[HSE06+D3] Na2Ti2Sb2O (I4/mmm): μ_spin(Ti) = 0.61 Bohr magnetons
[B3LYP] CdI2-type TiCl2 (P-3m1) (remark: it relaxed far from the starting structure): μ_spin(Ti) = 1.57 Bohr magnetons
[r2SCAN0] rhombohedral TiF3: μ_spin(Ti) = 0.72 Bohr magnetons
[BEEF-vdW] B2 TiNi (Pm-3m): μ_spin(Ti) = 0.00 Bohr magnetons, μ_spin(Ni) = 0.00 Bohr magnetons
[r2SCAN+rVV10] B19 TiPd (Pmma): μ_spin(Ti) = 0.69 Bohr magnetons
[SCAN] Pd2TiIn (Fm-3m): μ_spin(Ti) = 0.00 Bohr magnetons
[DFT-r2SCAN] perovskite YTiO3: μ_spin(Ti) = 0.65 Bohr magnetons [experiment: ordered moment 0.753 μB (for Ti, the component along the 7.6 Å axis, at 2 K, by neutron diffraction, on a powder)]
[optB88-vdW] A15 Ti3Ir (Pm-3n): μ_spin(Ti) = 0.00 Bohr magnetons
[PBE+D3] Ti5Ge3 (P6_3/mcm): μ_spin(Ti) = 0.00 Bohr magnetons
[DFT (LDA)] B2 TiCo (Pm-3m): μ_spin(Ti) = 0.00 Bohr magnetons, μ_spin(Co) = 0.00 Bohr magnetons
[DFT-r2SCAN] half-Heusler TiCoSn: μ_spin(Ti) = 0.26 Bohr magnetons, μ_spin(Co) = 1.16 Bohr magnetons
[revTPSS] half-Heusler TiCoSb (F-43m): μ_spin(Ti) = 0.00 Bohr magnetons, μ_spin(Co) = 0.00 Bohr magnetons
[optB88-vdW] C14 TiCr2 (P6_3/mmc): μ_spin(Ti) = 0.00 Bohr magnetons, μ_spin(Cr) = 0.00 Bohr magnetons
[vdW-DF2] TiBr2 (P-3m1): μ_spin(Ti) = 1.52 Bohr magnetons
[RPBE] Ti4O7 (P-1): μ_spin(Ti) = 0.37 Bohr magnetons
[revPBE+D3] TiNiSb (F-43m): μ_spin(Ti) = 0.00 Bohr magnetons
[DFT-r2SCAN] TiOBr (Pmmn): μ_spin(Ti) = 0.66 Bohr magnetons
[MS2] Na2Ti2As2O (I4/mmm): μ_spin(Ti) = 0.45 Bohr magnetons
[BEEF-vdW] TiMn2 (P63/mmc): μ_spin(Ti) = 0.14 Bohr magnetons, μ_spin(Mn) = 0.98 Bohr magnetons
[vdW-DF2] Ti2Ga (P6_3/mmc): μ_spin(Ti) = 0.00 Bohr magnetons